Simulation summary

MACE-MPA-0 (machine-learned potential) run on UAsTe [P4/nmm], +1.5% biaxial strain in the (001) plane (remark: without LO-TO splitting) finished: maximum zone-center phonon frequency (no LO-TO splitting) = 158 cm-1
r²SCAN run on CdZn₂Ca₃S₃Se₃ [Cm, monoclinic] finished: enthalpy of formation = -1.45 eV atom⁻¹
r²SCAN run on copper(I) dicyanamide (CuC₂N₃) [Pnma, orthorhombic], +2% equibiaxial strain in (001) finished: maximum distance from Cu to its first-shell neighbors = 1.809 Å
HSE06 run on Sc2NiVO6 [R3] finished: calculated bandgap energy = 0.00 eV
r²SCAN run on Be₃CdS₃Te [R3m, rhombohedral] finished: enthalpy of formation = -0.82 eV atom⁻¹
HSE06 run on hexagonal tungstia [P6/mmm, hexagonal], +2.25% shear deformation between [11̄00] and [0001] finished: CBM effective mass = 0.28 m_0 [lab value: unstrained WO3 (P21/c): electron mass = 0.9 m_e (298 K, approximate value)]
SG4 run on Sn₃Pb₄S₆Se [Cm, monoclinic], uniaxially strained by +1% along [010] finished: mean atomic volume = 25.0 Å3/atom
WC run on HfFePtSi2 [I-4m2] finished: enthalpy of formation = -0.73 eV atom⁻¹
r2SCAN0 run on carbon dioxide (CO₂) [P4₂/mnm, tetragonal] finished: calculated direct band gap = 9.858 eV
r2SCAN+rVV10 run on C₇H₃ClN₂O₂ [P1̄, triclinic], +2.25% equibiaxial strain in (001) finished: CBM effective mass = 8.15 m_0
PBEsol run on Ni5Cu [P-6m2], +0.75% biaxial strain in the (0001) plane finished: cell parameter a = 2.472 Å, c-axis length = 12.08 Å, theoretical density = 9.277 g cm⁻³, mean distance to the closest neighbouring atom = 2.452 Å, minimum first-shell distance around Cu = 2.472 Å, maximum distance from Cu to its first-shell neighbors = 2.504 Å
SOGGA run on Mn2CoPd3 [Cmmm] finished: density of states within about 0.2 eV of the Fermi energy = 0.901 states/eV per atom, spin polarization near the Fermi level = -34.92 %, largest local spin magnetic moment μ_spin = 3.623 μB
MACE-MPA-0 (machine-learned potential) run on ZrSnPtTe6 [Cm] (remark: without LO-TO splitting) finished: maximum zone-center phonon frequency (no LO-TO splitting) = 170 cm-1
r2SCAN+rVV10 run on W2Mo2SeTe7 [Cm], +2% biaxial strain in the (100) plane, other dimensions held finished: mean distance to the closest neighbouring atom = 2.694 Å, minimum first-shell distance around W = 2.576 Å, maximum distance from W to its first-shell neighbors = 2.751 Å
PBEsol run on Rb4IrS4 [C2/m] (remark: not the ground state) finished: enthalpy of formation = -0.73 eV atom⁻¹
MACE-MPA-0 (machine-learned potential) run on GaBaP₂O₈ [C2/m, monoclinic] finished: mean atomic volume = 14.3 Å3/atom
PBEsol run on PtCu3 [Pm-3m], +2% biaxial strain in the (110) plane finished: mean atomic volume = 12.6 Å3/atom
HSE06 run on pyrochlore gadolinium stannate, +3.6% shear deformation between [110] and [001] finished: calculated bandgap energy = 4.43 eV [lab value: unstrained Gd2Sn2O7 (Fd-3m): band gap = 4.9 eV (experimental value quoted from Pei et al.)]
r²SCAN run on Ag₅V [P2/m, monoclinic], pressure: 3 GPa finished: density of states within about 0.4 eV of the Fermi energy = 0.454 states/eV per atom, largest local spin magnetic moment μ_spin = 2.739 μB
PBEsol run on Ag₃ClI₂ [Imm2, orthorhombic] finished: mean atomic volume = 30.6 Å3/atom
PBEsol run on AlAuMg₂Te₄ [I4̄2m, tetragonal] finished: enthalpy of formation = -0.52 eV atom⁻¹
HSE06@PBE run on Ga₂AlN₃ [Cmc2₁, orthorhombic], uniaxially strained by -4.5% along [001] finished: calculated direct band gap = 4.012 eV [lab value: Ga2AlN3 (alloy, P63mc): band gap = 4.09 eV (film, photoluminescence peak)]
HSE06 run on PtCo₂PdGe₂ [Amm2, orthorhombic], pressure: 1.5 GPa finished: calculated bandgap energy = 0.00 eV
PBEsol run on Au₂Pt₃Ti [Cmmm, orthorhombic] finished: mean atomic volume = 15.5 Å3/atom
vdW-DF3-opt1 run on SnTi₂Ca₂O₈ [C2/m, monoclinic] finished: mean atomic volume = 12.8 Å3/atom
vdW-DF-cx run on elemental chlorine (Cl) [Cmce, orthorhombic], pressure: 3 GPa finished: mean atomic volume = 21.3 Å3/atom [lab value: Cl (Cmce) at ambient pressure: volume = 28.86 Å³/atom (113 K, diffraction)]
HSE06 run on FeNbTa [Fmmm, orthorhombic] finished: mean atomic volume = 15.4 Å3/atom
PBEsol run on SnGa₂Rh₂ [P3̄m1, trigonal] (remark: doubtful) finished: single-crystal elastic constant C33 = 267.4 GPa
PBEsol run on NiCoRu₂Si₄ [Cmmm, orthorhombic], +1% equibiaxial strain in (010) finished: mean atomic volume = 11.8 Å3/atom
r2SCAN+D3(BJ) run on As₅P₃ [P1, triclinic], P1 ordering, 42% unlike pairs finished: theoretical density = 4.407 g cm⁻³, mean distance to the closest neighbouring atom = 2.317 Å, cell parameter a = 5.750 Å, cell length b = 5.776 Å, c-axis length = 5.777 Å
PBEsol run on Nb₃Si₂ [P4/mbm, tetragonal] finished: enthalpy of formation = -0.71 eV atom⁻¹
HSE06 run on ZnK2CdF6 [P4/mmm], at 3 GPa finished: calculated bandgap energy = 5.15 eV